DFT results

[PBEsol] Zn3TlPAs2 (P-6m2), (0001)-plane biaxial strain: -1% (remark: doubtful): avg. in-plane stress (+ = tension) = -1.448 GPa
[PBEsol] Hf2Si4CGe5 (P3m1): formation energy from the elements = 0.31 eV per atom
[PBE] SrN2 (I4/mmm): mean density of states in a window of roughly ±0.2 eV centred on EF = 0.523 states/eV per atom, average electron speed at the Fermi level = 4.997 10⁵ m/s
[PBE] BiSbSeTe2, free-standing 2D crystal, uniaxial strain εxx = -3%, x ∥ shortest lattice vector: ionisation energy = 4.93 eV
[LDA] TiVSi2 (Pmmm): volume = 13.0 Å^3/atom
[SevenNet-0 (machine-learned potential)] MnGeN2 (P3m1), (0001)-plane biaxial strain: -1% (remark: not the ground state): total energy per atom referenced to zero strain = 0.955 meV per atom, avg. in-plane stress (+ = tension) = -1.262 GPa
[r2SCAN] Nb4AlN5 (C2/m), (100)-plane biaxial strain: -1%: maximum first-shell bond length around aluminum = 2.088 Å, out-of-plane strain normal to (100) = 1.167 %
[Stillinger-Weber (force field)] Cd2SSe (P3m1), +1.5% uniaxial strain along [0001]: volume = 26.5 Å^3/atom
[optB88-vdW] Ti3AuC (Pm-3m): mean density of states in a window of roughly ±0.2 eV centred on EF = 0.542 states/eV per atom, G_VRH = 104.2 GPa, isotropic Young's modulus in the Voigt–Reuss–Hill (VRH) scheme = 260.9 GPa, elastic tensor component C11 = 362.6 GPa, elastic tensor component C12 = 81.17 GPa, elastic tensor component C44 = 85.11 GPa
[r2SCAN+D4] P-AuBr: volume = 27.9 Å^3/atom; vs experiment: volume 28.02 Å³/atom (diffraction)
[LDA] CdI2-type HfSe2: min. optical phonon freq. at Γ (imag. as negative) = 96.22 cm-1
[PBEsol] WMoSe4, free-standing 2D crystal, uniaxial strain εxx = +0.8%, x ∥ shortest lattice vector: ionisation energy = 5.26 eV
[HSE06] TiNBr, free-standing 2D crystal: CBM depth below vacuum = 5.43 eV
[PBE0@PBE] GaAlN2 (P3m1): theoretical minimum direct band gap = 4.554 eV
[MACE-MPA-0 (machine-learned potential)] Hf4ZrN5 (R-3m): G_VRH = 128.5 GPa, isotropic Young's modulus in the Voigt–Reuss–Hill (VRH) scheme = 332.9 GPa, elastic tensor component C11 = 438.7 GPa, elastic tensor component C12 = 181.2 GPa, elastic tensor component C13 = 199.7 GPa, elastic tensor component C33 = 404.8 GPa
[PET-MAD-S 1.6 (machine-learned potential)] In3Ga5Sb8 (P3m1): volume = 31.2 Å^3/atom